Calculated properties

| Crystal | Space group | Case | Theory | Computed band gap [eV] | experiment |
|---|---|---|---|---|---|
| trigonal Ga4In2PSb5 | P3m1 | - | HSE06 | 0.0 | - |
| rhombohedral magnesium germanium nitride (MgGeN2) | R-3m | - | r2SCANh | 3.8 | MgGeN2 (Pna21): band gap 4.28 eV (film, optical transmittance) |
| orthorhombic SrRu2P2 | Fmmm | - | HSE12+SOC | 0.0 | - |
| rhombohedral Ga2Al5P4Sb3 | R3m | ε_biax = +1.5% in the (11-20) plane | SCAN+rVV10 | 0.0 | - |
| Be3ZnSe3Te | Pm | - | HSE06 | 2.3 | - |
| K3LuV2O8 | P-3m1 | - | HSE06 | 5.0 | - |
| Au3TlTiS4 | P-43m | - | GW (G0W0@r2SCAN) | 1.5 | - |
| tetragonal Ga2AlBSb4 | P-42m | - | B1WC | 0.7 | - |
| tetragonal MgLaMn2Al | I-4m2 | - | PBEsol+DMFT | 0.0 | - |
| tetragonal KNaZnTe2 | I-4m2 | - | LDA | 1.0 | - |
| InAl5N4P2 | P3m1 | on the lattice of GaAl5N4P2 | r2SCAN+D4 | 0.0 | - |
| trigonal ordered Sn1.5Si1.5C | P3m1 | - | HSE06 | 0.0 | - |
| Cu3AgIn | Cm | at 10 GPa | r²SCAN | 0.0 | - |
| triclinic ordered Al1.25Ga0.75O3 | P1 | - | DD-r2SCANH | 7.4 | - |
| tetragonal InAl2N3 | I-4m2 | - | HSE06 | 3.0 | - |
| tetragonal CdZnSnSe4 | I-4 | (001) plane strained biaxially by +2%, remaining dimensions unchanged | HSE06 | 1.7 | - |